First-principles data

Calculations on K2TeCl4 (I4/mmm) with PBEsol yield a theoretical minimum direct band gap of 2.045 eV.

With DSH, we obtain for C2F4 (P21/c) (at 1 GPa) a theoretical minimum direct band gap of 9.895 eV.

Calculations on rubidium gold copper selenide (Rb2AuCuSe2) (C2/m) (at the lattice parameters of Cs2AuCuSe2) with DD-r2SCANH yield a theoretical minimum direct band gap of 3.208 eV.

With evGW0@r2SCAN, we obtain for Cs2SbOF5 (I4mm) a theoretical minimum direct band gap of 7.270 eV.

With PBEsol, we obtain for SnGe4S2Te3 (Cm) a theoretical minimum direct band gap of 0.400 eV.

Calculations on GaIn3Se2S2 (R3m) (at a pressure of 3 GPa) with HSE06+D3(BJ) yield a theoretical minimum direct band gap of 1.610 eV.

With DD-r2SCANH, we obtain for Si2I (R-3m) a theoretical minimum direct band gap of 1.725 eV.

Calculations on GaCuSeTe (I212121) ((100) in-plane biaxial strain of +2.4%) with PBEsol0 yield a theoretical minimum direct band gap of 1.506 eV. In experiments on GaCuSeTe (I-42d), the band gap is 1.4 eV (film, optical transmittance and reflectance).

With PBE0, we obtain for ThCs2Br5I (I4mm) (+0.8% uniaxial deformation along [100]) a theoretical minimum direct band gap of 5.585 eV, an elastic strain energy of 0.083 meV per atom and a uniaxial stress σ (positive in tension) of 0.075 GPa.

Calculations on HgCN2 (P21/c) (+1.2% uniaxial strain along [001]) with SG4 yield a theoretical minimum direct band gap of 2.235 eV.

Calculations on sodium indium iodide (NaIn2I3) (Immm) ((010) in-plane biaxial strain of -3%) with HSE06 yield a theoretical minimum direct band gap of 2.349 eV.

Calculations on CrF6 (chromium hexafluoride) (R-3) (at a pressure of 4 GPa) with DD-RSH-CAM yield a theoretical minimum direct band gap of 5.003 eV.

With HSE06, we obtain for RbPtO6Cl (P312) (-0.5% uniaxial strain along [0001]) a theoretical minimum direct band gap of 3.424 eV.

With HSE06, we obtain for Mg4TeSe3 (Pm-3m) ((111) in-plane biaxial strain of +2%) a theoretical minimum direct band gap of 1.765 eV, an elastic strain energy of 6.841 meV per atom and a mean in-plane normal stress in the tension-positive convention of 2.426 GPa.

Calculations on Al3P2Sb (I-4m2) with HSE06 yield a theoretical minimum direct band gap of 1.901 eV.

With r2SCAN, we obtain for Tl2NaRbBrCl3 (Pm) a theoretical minimum direct band gap of 3.799 eV.

With RS-DDH+SOC, we obtain for Zn4MgSe3Te2 (R3m) ((0001) in-plane biaxial strain of -1%) a theoretical minimum direct band gap of 1.302 eV.

Calculations on Sr2H4SeS3 (Cm) (-3% uniaxial strain along [001], other dimensions held) with evGW0@PBEsol yield a theoretical minimum direct band gap of 5.467 eV.

With WC, we obtain for SO2 (sulphur dioxide) (P1) (at a pressure of 2 GPa) a theoretical minimum direct band gap of 3.050 eV.

With HSE06, we obtain for Zn3Cd4S5Te2 (R3m) ((0001) in-plane biaxial strain of +1%) a theoretical minimum direct band gap of 0.550 eV, an elastic strain energy of 1.516 meV per atom and a mean in-plane normal stress in the tension-positive convention of 0.934 GPa.

Calculations on CdHg2ZnTeS3 (Amm2) (+2.25% shear strain between [010] and [001]) with B1WC yield a theoretical minimum direct band gap of 0.863 eV.

With HSE06+D3, we obtain for CAsO3 (R-3m) a theoretical minimum direct band gap of 2.334 eV.

Calculations on Zn2GeTe4 (I-42m) with B3PW91 yield a theoretical minimum direct band gap of 2.114 eV.

With DSH, we obtain for Al2S3 (Imm2) (on the lattice of Al2Se3) a theoretical minimum direct band gap of 4.073 eV. Experimentally, unstrained Al2S3 (P61) has a band gap of 4.1 eV.

Calculations on CsKSbH (P3m1) with B1WC yield a theoretical minimum direct band gap of 2.147 eV.

With DD-RSH-CAM, we obtain for SnAl4SiTe2 (I-4) (at the lattice parameters of Al4SnSiSe2) a theoretical minimum direct band gap of 1.343 eV.

Calculations on Cl (chlorine) (Cmce) with HISS yield a theoretical minimum direct band gap of 5.180 eV.

Calculations on K4SSe (P4/mmm) with DD-RSH-CAM yield a theoretical minimum direct band gap of 4.326 eV.

With HSE03, we obtain for potassium barium platinum oxide (K2BaPtO4) (I-4m2) (remark: doubtful) a theoretical minimum direct band gap of 0.362 eV.

Calculations on Rb2PdF3Cl (Amm2) with r2SCAN yield a theoretical minimum direct band gap of 2.021 eV.

Calculations on thallium scandium fluoride (TlScF6) (R-3) (at a pressure of 10 GPa) with HSE06 yield a theoretical minimum direct band gap of 6.402 eV.

With HSEsol, we obtain for cadmium zinc telluride (Cd3Zn2Te5) (R3m) (+3% uniaxial deformation along [11-20]) a theoretical minimum direct band gap of 1.508 eV, an elastic strain energy of 4.217 meV per atom and a uniaxial stress σ (positive in tension) of 1.424 GPa. Experimentally, Zn0.40Cd0.60Te (alloy, F-43m) has a band gap of 1.84 eV (film, 4.5 K, exciton photoluminescence plus binding energy).